Computed values

Calculations on GaPO4 [Cmmm] with r2SCAN meta-GGA yield a bulk modulus of 249 GPa.
With r2SCAN meta-GGA, we obtain for Co4As11Te [Cm] a bulk modulus of 115 GPa.
Calculations on Cu7O12As2 [P-1] with r2SCAN meta-GGA yield a bulk modulus of 125 GPa.
With r2SCAN+rVV10, we obtain for ZrScS2 [P63/mmc] a bulk modulus of 129 GPa.
Calculations on antiperovskite InEr3C with r2SCAN meta-GGA yield a bulk modulus of 89 GPa.
Calculations on Y4Be4B4O20H8 [P1] with r2SCAN+rVV10 yield a bulk modulus of 144 GPa.
With r2SCAN meta-GGA, we obtain for NiMn5Ti4Ge2 [Amm2] a bulk modulus of 106 GPa.
Calculations on FeLuC [P42/mmc] with DFT (PBEsol) yield a bulk modulus of 140 GPa.
Calculations on A15 V3Pt [Pm-3n] with r2SCAN meta-GGA yield a bulk modulus of 213 GPa.
With r2SCAN meta-GGA, we obtain for Sc2SrO4 [Pnma] a bulk modulus of 155 GPa.
With r2SCAN meta-GGA, we obtain for RuFeY2C2 [Pmmm] a bulk modulus of 131 GPa.
Calculations on Mn3CuLiSe4 [P-43m] with r2SCAN meta-GGA yield a bulk modulus of 52 GPa.
With r2SCAN meta-GGA, we obtain for NiCuS4 [P21/c] a bulk modulus of 91 GPa.
Calculations on zinc-blende BeS [F-43m] with r2SCAN meta-GGA yield a bulk modulus of 98 GPa. In the lab, it shows a bulk modulus of 105 GPa.
With r2SCAN+U, we obtain for OsCr2CsO6 [Cmcm] a bulk modulus of 58 GPa.
With DFT (PBEsol), we obtain for NiFeSi [Pnma] a bulk modulus of 193 GPa.